Calculated properties

At the DFT-PBEsol level, a (11-20)-oriented Sc₄GaC₂Bi surface (P-6m2) (film 8.4 angstroms in thickness) shows a workfunction of 2.9 eV.

At the DFT-HSE06 level, a (11-20)-oriented Ta₂Nb₂CN₃ surface (P-3m1) (film 6.1 angstroms in thickness) shows a workfunction of 3.7 eV.

According to mBEEF, a (010)-oriented PdCu₄ surface (C2/m) (film 7.3 angstroms in thickness) has a workfunction of 4.6 eV.

According to GAM, a (10-10) slab of AmCl₃ (americium trichloride) (P6₃/m) (film 12.7 angstroms in thickness) (remark: doubtful) has a workfunction of 7.1 eV.

According to r2SCAN+D3(BJ), a (110)-oriented MgZrZn₂ surface (Fm-3m) (film 16.1 angstroms in thickness) has a workfunction of 4.3 eV.

At the DFT-HSE06 level, the (110) surface of Fe5Al4Si (P4/mmm) (4.0 Å film) (remark: doubtful) shows a workfunction of 4.4 eV.

At the DFT-HSE06 level, a (10-11)-oriented Sc₃Zr₂N₄ surface (R-3m) (film 5.5 angstroms in thickness) shows a workfunction of 3.5 eV.

At the BEEF-vdW level, a thin film exposing the (001) face of Ag₂In (thickness ≈ 12 Å, indexed as {0001} in the underlying hexagonal cell) shows a workfunction of 4.4 eV.

Experimentally, TiTe2 (1T-CdI2 type, P-3m1) has a work function of 5.5 eV ((001) face, very-low-energy electron diffraction). At the mBEEF level, a sheet of TiTe2 (R-3m) (2 layers) shows a workfunction of 5.1 eV.

According to DFT-r2SCAN, a (11-20)-oriented ZrNb₃CN₃ surface (P3m1) (film 7.6 angstroms in thickness) has a workfunction of 3.9 eV.

According to v2-sregTM, a (100)-oriented CuSbSe surface (Pmn2₁) (film 9.6 angstroms in thickness) has a workfunction of 4.7 eV.

According to DFT-PBEsol, a (11-20)-oriented Ru₃Co₂Ni surface (P3m1) (film 6.6 angstroms in thickness) has a workfunction of 4.6 eV.

According to DFT-r2SCAN, a (11-20)-oriented AgSn₂Sb surface (R-3m) (film 4.2 angstroms in thickness) has a workfunction of 4.5 eV.

At the vdW-DF-cx level, a (001)-oriented Sr₃Cu₂Sn₄ surface (C2/m) (film 9.1 angstroms in thickness) shows a workfunction of 2.3 eV.

At the r2SCAN+SOC level, a (001)-oriented Ni₄Au₂Si₇ surface (C2/m) (film 14.9 angstroms in thickness) shows a workfunction of 4.9 eV.

According to DFT-r2SCAN, the (010) surface of Ir2Sn3 (C2/c) (12.0 Å film) has a workfunction of 4.3 eV.

At the DFT-HSE06 level, the (101) surface of Cu8Si (I4/mmm) (13.1 Å film) shows a workfunction of 4.3 eV.

At the DFT-HSE06 level, a (110)-oriented Sc₃Ir₂Zn surface (P4/mmm) (film 9.0 angstroms in thickness) shows a workfunction of 3.9 eV.

At the HSE12s level, a (100)-oriented ScRhSi₃ surface (Cmmm) (film 3.9 angstroms in thickness) shows a workfunction of 4.6 eV.

At the DFT-PBEsol level, a (11-20)-oriented Zr₃MoAl₂N₂ surface (P3m1) (film 6.4 angstroms in thickness) shows a workfunction of 3.2 eV.

At the DFT-HSE06 level, a (001)-oriented Au₃Cu₂ surface (Immm) (film 7.5 angstroms in thickness) shows a workfunction of 4.7 eV.

According to DFT-PBEsol, a thin film exposing the (010) face of ZrTaC₂ (slab thickness of about 9 Å) has a workfunction of 3.6 eV.

At the DFT-HSE06 level, a (0001)-oriented Ag₃Zn₃Al surface (P6₃/m) (film 8.9 angstroms in thickness) shows a workfunction of 4.5 eV.

At the DFT (LDA) level, a (110)-oriented YRuRhSn surface (F-43m) (film 9.2 angstroms in thickness) shows a workfunction of 3.8 eV.